DFT results

PBE gives tetragonal cobalt fluoride (CoF2) (space group P42/mnm) a volume per atom of 12 Å3/atom. In the lab, it shows a volume of 11.69 Å³/atom (diffraction). PET-OMAD-S+D3(BJ) (machine-learned potential) gives trigonal ordered In0.75Ga0.25Te0.5Se0.5 (space group P3m1) (+0.5% biaxial strain in the (0001) plane) a volume per atom of 29 Å3/atom. MACE-MPA-0 (machine-learned potential) predicts that Na3As-type Rb3As (space group P63/mmc) has a volume per atom of 44 Å3/atom. PBE predicts that L10 NiFe (space group P4/mmm) has a volume per atom of 11 Å3/atom. Experiment gives it a volume of 11.49 Å³/atom (diffraction). PBE gives rhombohedral Ca2SiCO6 (space group R32) (-1.2% biaxial strain in the (0001) plane) a volume per atom of 13 Å3/atom. CHGNet 0.3.0 (machine-learned potential) predicts that tetragonal CdLaScO4 (cadmium lanthanum scandium oxide) (space group I4mm) has a volume per atom of 15 Å3/atom. PBEsol gives cubic Cd3Sb2 (cadmium antimonide) (space group Pn-3m) a volume per atom of 30 Å3/atom. PBEsol gives cubic Fe2NiSi (iron nickel silicide) (space group F-43m) (at 20 GPa) a volume per atom of 10 Å3/atom. AM05 gives tetragonal Cs2NaBiF6 (cesium sodium bismuth fluoride) (space group P4/mmm) a volume per atom of 21 Å3/atom. As measured, Cs2NaBiF6 (Fm-3m) has a volume of 19.40 Å³/atom (diffraction). PET-MAD-S 1.6 (machine-learned potential) gives 3C-silicon carbide (space group F-43m) (at 2.5 GPa) a volume per atom of 10 Å3/atom. In experiments on SiC (F-43m) at ambient pressure, the volume is 10.35 Å³/atom (diffraction). PBE gives orthorhombic CdBiS2Cl (space group Pnma) (-2% biaxial strain in the (100) plane) a volume per atom of 24 Å3/atom. In experiments on unstrained CdBiS2Cl (Pnma), the volume is 23.76 Å³/atom (293 K, diffraction). SevenNet-l3i5 (machine-learned potential) gives trigonal lithium niobite (LiNbO2) (space group P3m1) a volume per atom of 11 Å3/atom. Measurements on LiNbO2 (P63/mmc) find a volume of 9.66 Å³/atom (diffraction). PBEsol gives hexagonal Rb4PBr (space group P-6m2) a volume per atom of 36 Å3/atom. PBEsol+U gives inverse perovskite Ti3AlN (at 3 GPa) a volume per atom of 14 Å3/atom. LDA gives cubic rubidium auride (RbAu) (space group Pm-3m) a volume per atom of 29 Å3/atom. In the lab, RbAu (Pm-3m) shows a volume of 34.64 Å³/atom (diffraction). PET-OMat-S (machine-learned potential) predicts that hexagonal Mn6GaBi intermetallic (space group P-6m2) has a volume per atom of 14 Å3/atom. PBE predicts that cubic Cd2LiGe (cadmium lithium germanide) (space group F-43m) has a volume per atom of 20 Å3/atom. PBE+D3(BJ) predicts that hexagonal ordered W0.5Mo0.5S2 (space group P-6m2) (-1% uniaxial strain along [1-100]) has a volume per atom of 17 Å3/atom. MACE-MPA-0 (machine-learned potential) predicts that orthorhombic magnesium orthostannate (Mg2SnO4) (space group Pbam) has a volume per atom of 12 Å3/atom. r2SCAN gives tetragonal TiNb3CN3 (space group P4/mmm) (-2% biaxial strain in the (001) plane) a volume per atom of 10 Å3/atom. PBE gives PdZnPb2O6 (space group R3) a volume per atom of 13 Å3/atom. PBEsol predicts that ZrGe2SiO8 (space group C2) (+3% biaxial strain in the (001) plane) has a volume per atom of 18 Å3/atom. PBE+U predicts that tetragonal Sr2NbZrO6 (strontium niobium zirconium oxide) (space group P4/mmm) has a volume per atom of 14 Å3/atom. rev-vdW-DF2 predicts that tetragonal CdSnTe2 (cadmium tin telluride) (space group P4mm) has a volume per atom of 32 Å3/atom. r2SCAN predicts that tetragonal ordered GeHf0.5Ti0.5O3 (space group I4mm) has a volume per atom of 13 Å3/atom. PBE predicts that orthorhombic Cs2La2Sb2O (space group Imm2) has a volume per atom of 36 Å3/atom. PBEsol predicts that HfSnSi2O8 (space group I-4m2) (+1% biaxial strain in the (110) plane) has a volume per atom of 11 Å3/atom. LDA gives trigonal ordered In0.5Al0.5As0.5Sb0.5 (space group P3m1) a volume per atom of 28 Å3/atom. PBEsol gives ZrSi3C2Ge2 (space group P3m1) (at 5 GPa) a volume per atom of 14 Å3/atom. PBEsol predicts that orthorhombic NbW4 intermetallic (space group Fmmm) (-1% uniaxial strain along [010]) has a volume per atom of 16 Å3/atom. GFN1-xTB (tight binding) gives hexagonal ordered NbW0.5Mo0.5S4 (space group P-6m2) (remark: doubtful: it relaxed to a cell whose proportions differ from the given one's by over 8%) a volume per atom of 17 Å3/atom. PBEsol predicts that ReSeO6 (space group P6/mmm) has a volume per atom of 15 Å3/atom.